First-principles data

## Ba₂LaMnO₅ (space group P2₁, #4)
PBE+U results
enthalpy of formation: -2.9 eV per atom

## orthorhombic perovskite KNbO₃
SCAN results
enthalpy of formation: -2.7 eV per atom
expt.: formation enthalpy = -1336 kJ/mol (orthorhombic perovskite, powder, 298 K, oxide melt solution calorimetry with thermochemical cycle)

## RuIrSi₄ (space group R3̄m, #166)
PET-OMat-S (machine-learned potential) results
remark: doubtful: it relaxed to a cell whose proportions differ from the given one's by over 8%
enthalpy of formation: -0.4 eV per atom

## Sc₃V₃Tl₂C₂ (space group P4̄m2, #115)
PET-OMat-S (machine-learned potential) results
enthalpy of formation: -0.3 eV per atom

## Au7GeSi (space group P3m1)
MACE-MPA-0 (machine-learned potential) results
enthalpy of formation: 0.1 eV per atom

## ordered Si₀.₃₇₅Ge₀.₆₂₅ (space group Pm, #6)
MS2 results
enthalpy of formation: 0.0 eV per atom

## CrFePtPd (space group Pmm2, #25)
rSCAN results
enthalpy of formation: -0.2 eV per atom

## ordered In₀.₇₅Ga₀.₂₅N (space group P4̄3m, #215)
DFT (PBE) results
remark: doubtful: it includes the strain energy of another functional's geometry
enthalpy of formation: 0.0 eV per atom